Computed values

With WC, we obtain for MnP-type chromium phosphide an electronic density of states near the Fermi level (within about 0.2 eV) of 0.817 states/eV per atom.
Calculations on V2CrFe (P4/mmm) with DFT-PBEsol yield a lowest zone-center optical phonon frequency (negative if imaginary) of 158.0 cm⁻¹.
With DFT (LDA), we obtain for Hf1 O4 W1 (Cmmm) an electronic density of states near the Fermi level (within about 0.2 eV) of 0.715 states/eV per atom.
Calculations on a copper(110) slab (3.9-Å-thick slab) with DFT-PBEsol yield an electronic density of states near the Fermi level (within about 0.2 eV) of 0.338 states/eV per atom.
With DFT-r2SCAN, we obtain for a neutral O vacancy (site 3 of 4) in LuScSi2O7 (C2) (33-atom cell, from the pure elements) a formation energy of 5.9 eV.
Calculations on the (001) surface of NiAl (Pmmn) (5.1 Å film) with PW91 yield an E_vac − E_F of 3.9 eV. When NiAl (Pm-3m) is measured, the work function is 4.8 eV (single crystal, (110) face).
Calculations on H4 N2 Se1 Zn1 (P21) with DFT-PBEsol yield an a of 3.872 angstrom, a b-axis lattice constant of 6.386 angstrom and a unit-cell parameter c of 7.202 angstrom.
Calculations on Ba1 Hf2 O6 Pb1 (I4mm) with DFT (LDA) yield a m_h* (harmonic average over directions) of 1.004 mₑ and a highest zone-center phonon frequency of the computed cell of 845.8 cm⁻¹.
With DFT-PBEsol, we obtain for a ThCr2Si2-type Ba122(101) slab (11.4-Å-thick slab) (remark: doubtful: it includes the strain energy of another functional's geometry) a surface formation energy of 1.3 J m-2.
With DFT-PBE, we obtain for a NiAs-type titanium arsenide(11-20) slab (3.6-Å-thick slab) (remark: doubtful: it includes the strain energy of another functional's geometry) a surface formation energy of 0.9 J m-2.
With PET-OMAD-S (machine-learned potential), we obtain for N_C (site 2 of 3) in C6 Ge5 Si1 (P31m) (substituted fraction x = 1/18) a substitution energy of -1.1 eV.
With DFT-PBE, we obtain for neutral V_Pb in Cd1 Pb1 Ti2 (I4/mmm) (calculated in a cell of 32 atoms) an electronic density of states near the Fermi level (within about 0.4 eV) of 1.048 states/eV per atom.
With DFT-PBE, we obtain for Ba1 Co1 Ni1 O5 Sr1 (Pmmm) a computed energy gap of 0.0 eV.
Calculations on a CsCl-type rubidium chloride(110) slab (13.7-Å-thick slab) with HSE06@PBE yield a computed energy gap of 5.6 eV. In experiments on bulk RbCl (NaCl type, Fm-3m), the band gap is 8.2 eV.
With rSCAN, we obtain for Ge_Sb in Al2 As1 Sb1 (R3m) (substituted fraction x = 1/7) (remark: doubtful: it includes the strain energy of another functional's geometry) a substitution energy of 0.9 eV.
With DFT-PBE, we obtain for Al1 C1 N1 W1 (P3m1) a V/N of 12 Å³ per atom.
With DFT-PBE, we obtain for P substituting for S (next to 2 Mg and 2 Zn) in MgZn3S4 (Pmm2) (under +3% of biaxial strain in the (001) plane, 12.5% P) (remark: doubtful: the moment doesn't fit the electron count, so bands are partly filled on this k-mesh) a computed maximum gap around the Fermi energy of 1.684 eV and a computed HOMO-LUMO energy gap ΔE_HL of 0.000 eV. Measurements on Zn0.75Mg0.25S (alloy, P63mc) find a band gap of 3.95 eV (film, 300 K, optical transmission).
With DFT-PBE, we obtain for a Ge1 Pt2 Si1(010) slab (P21/m) (7.3-Å-thick slab) an E_vac − E_F of 4.7 eV.
With SCAN, we obtain for F_O (site 5 of 5) in Hf1 O6 Pb2 Ti1 (Pmm2) (dopant: F, 8.33%) a computed maximum gap around the Fermi energy of 2.869 eV and a computed HOMO-LUMO energy gap ΔE_HL of 0.000 eV.
Calculations on an aluminum tantalate(001) slab (P2/c) (9.8-Å-thick slab) with DFT-PBEsol yield an EA of 3.9 eV.
Calculations on a 2D sheet of Se3 Te3 Ti1 W2 with DFT-PBEsol (remark: doubtful) yield an electronic density of states near the Fermi level (within about 0.4 eV) of 0.675 states/eV per atom.
With MACE-MPA-0 (machine-learned potential), we obtain for Co3 Ge1 Hf1 Si3 Ti1 (Pm) (remark: doubtful: it relaxed to a cell whose proportions differ from the given one's by over 8%) a ΔE_f of -0.5 eV atom⁻¹.
Calculations on cubic inverse perovskite Ca3GeO with DFT (LDA) yield a bulk elastic modulus of 71 GPa.
With DFT-PBE, we obtain for a Nb1 W1(100) slab (Cmmm) (6.4-Å-thick slab) (remark: doubtful: it includes the strain energy of another functional's geometry) a surface formation energy of 3.4 J m-2.